DFT (PBEsol) run on NbMo₃CN₃ in P3m1, trigonal, selenium at the nitrogen position (site 2 of 3), site fraction 1/12 finished: lattice parameter a = 2.918 angstrom, c lattice constant = 11.50 angstrom, average bond length at the dopant site (6 nearest neighbors) = 2.391 angstrom, relative change in volume per atom = 4.244 %
DFT (PBE) run on ordered Cd₀.₅Hg₀.₅S₀.₅Se₀.₅ in Pmm2, orthorhombic finished: lattice parameter a = 4.315 angstrom, lattice parameter b = 4.322 angstrom, c lattice constant = 6.093 angstrom
r2SCAN meta-GGA run on La₅Sb₃ in P6₃/mcm, hexagonal, zirconium at the lanthanum position (8-fold site), site fraction 1/20 finished: lattice parameter a = 9.538 angstrom, c lattice constant = 6.619 angstrom, average bond length at the dopant site (8 nearest neighbors) = 3.278 angstrom, relative change in volume per atom = -1.806 %
DFT (PBEsol) run on Sr₂MgH₆ in P-3m1, trigonal finished: lattice parameter a = 5.412 angstrom, c lattice constant = 4.148 angstrom; vs expt.: a = 5.561, c = 4.171 Å (293 K, powder diffraction)
DFT (PBE) run on HfZr₂Ti₃N₆ in P3m1, trigonal finished: lattice parameter a = 3.134 angstrom, c lattice constant = 15.26 angstrom
DFT (PBE) run on AgAl in R-3m, rhombohedral finished: lattice parameter a = 2.963 angstrom, c lattice constant = 13.38 angstrom, crystal density = 6.603 g/cc, mean nearest-neighbour (NN) spacing = 2.811 angstrom, shortest nearest-neighbor distance = 2.811 angstrom
DFT (PBEsol) run on GaAlSb2 in R3m finished: lattice parameter a = 4.342 angstrom, c lattice constant = 21.28 angstrom, crystal density = 4.878 g/cc, mean nearest-neighbour (NN) spacing = 2.655 angstrom, average nearest-neighbor distance around Sb (CN = 4) = 2.659 angstrom
DFT (PBE) run on ordered Sr₀.₅Ca₀.₅NbO₃ in P4mm, tetragonal finished: lattice parameter a = 5.738 angstrom, c lattice constant = 4.047 angstrom, crystal density = 5.103 g/cc, mean nearest-neighbour (NN) spacing = 2.150 angstrom, average nearest-neighbor distance around Sr (CN = 12) = 2.869 angstrom
DFT (PBEsol) run on Hf₂VTiSi₄ in Pm, monoclinic, tungsten at the vanadium position, site fraction 1/4 finished: lattice parameter a = 5.050 angstrom, lattice parameter b = 3.692 angstrom, c lattice constant = 6.573 angstrom, average bond length at the dopant site (7 nearest neighbors) = 2.651 angstrom, relative change in volume per atom = 0.158 %
DFT (PBEsol) run on half-Heusler YNiBi in F-43m, Se substituting for Bi, 1 in 8 finished: lattice parameter a = 6.357 angstrom, average bond length at the dopant site (4 nearest neighbors) = 2.741 angstrom, relative change in volume per atom = -1.468 %
r2SCAN meta-GGA run on thorite (ThSiO₄) finished: lattice parameter a = 7.151 angstrom, c lattice constant = 6.328 angstrom; vs expt.: a = 7.08, c = 6.31 Å (thorite, synthetic, higher-temperature synthesis, x-ray diffraction)
DFT (PBEsol) run on NaZn₄As₃ in R-3m, rhombohedral, lithium at the zinc position (4-fold site), 6.25% Li doping finished: lattice parameter a = 4.098 angstrom, c lattice constant = 32.70 angstrom, average bond length at the dopant site (4 nearest neighbors) = 2.603 angstrom, relative change in volume per atom = -0.614 %
DFT (PBEsol) run on ZnInGaTe4 in I-4 finished: lattice parameter a = 5.970 angstrom, c lattice constant = 12.14 angstrom
DFT (PBEsol) run on MgRh₆As₄ in P-6m2, hexagonal, nickel at the rhodium position (4-fold site), site fraction 1/18 finished: lattice parameter a = 7.235 angstrom, c lattice constant = 3.612 angstrom, average bond length at the dopant site (4 nearest neighbors) = 2.402 angstrom, relative change in volume per atom = -0.612 %
DFT (PBEsol) run on ordered GaP₀.₅As₀.₅ in P2, monoclinic finished: lattice parameter a = 7.845 angstrom, lattice parameter b = 5.544 angstrom, c lattice constant = 8.769 angstrom
r2SCAN meta-GGA run on ordered HgTe₀.₂₅S₀.₇₅ in P-43m, cubic finished: lattice parameter a = 6.093 angstrom
r2SCAN meta-GGA run on TaNb₅N₆ in R32, rhombohedral, bismuth at the niobium position (site 1 of 3), 20% Bi doping finished: lattice parameter a = 5.226 angstrom, c lattice constant = 17.70 angstrom, average bond length at the dopant site (6 nearest neighbors) = 2.463 angstrom, relative change in volume per atom = 7.161 %
DFT (PBEsol) run on O3-NaCoO₂ finished: lattice parameter a = 2.890 angstrom, c lattice constant = 15.37 angstrom; vs expt.: a = 2.886, c = 15.587 Å (O3-type layered, 300 K, hexagonal setting, synchrotron powder XRD)
PBE+D3(BJ) run on TiSnTe₄ in P3m1, trigonal, aluminum at the tin position, site fraction 1/4 finished: lattice parameter a = 3.883 angstrom, c lattice constant = 12.85 angstrom, average bond length at the dopant site (6 nearest neighbors) = 2.766 angstrom, relative change in volume per atom = -1.733 %
r2SCAN meta-GGA run on TiWGe2Si2 in C2 finished: lattice parameter a = 4.758 angstrom, lattice parameter b = 8.590 angstrom, c lattice constant = 4.906 angstrom, crystal density = 8.189 g/cc, mean nearest-neighbour (NN) spacing = 2.533 angstrom, average nearest-neighbor distance around W (CN = 14) = 2.878 angstrom
DFT (PBEsol) run on AuCuSn₂ in P-3m1, trigonal finished: lattice parameter a = 4.229 angstrom, c lattice constant = 5.232 angstrom, crystal density = 10.20 g/cc, mean nearest-neighbour (NN) spacing = 2.667 angstrom, shortest nearest-neighbor distance = 2.616 angstrom; vs expt.: a = 4.26, c = 5.269 Å (single crystal, X-ray diffraction)
DFT (PBEsol) run on C, B substituting for C in a sheet, 1 in 32 finished: lattice parameter a = 2.472 angstrom, separation of the outermost nuclei along the surface normal = 0.000 angstrom, average bond length at the dopant site (3 nearest neighbors) = 1.491 angstrom, relative change in area per atom = 1.029 %
DFT (PBEsol) run on K₃BiO₃ in P2₁3, cubic, lead at the bismuth position, site fraction 1/4 finished: lattice parameter a = 8.356 angstrom, average bond length at the dopant site (3 nearest neighbors) = 2.111 angstrom, relative change in volume per atom = 0.047 %
DFT (PBEsol) run on zinc blende AlN, cadmium at the aluminum position, site fraction 1/16 finished: lattice parameter a = 4.417 angstrom, average bond length at the dopant site (4 nearest neighbors) = 2.167 angstrom, relative change in volume per atom = 2.729 %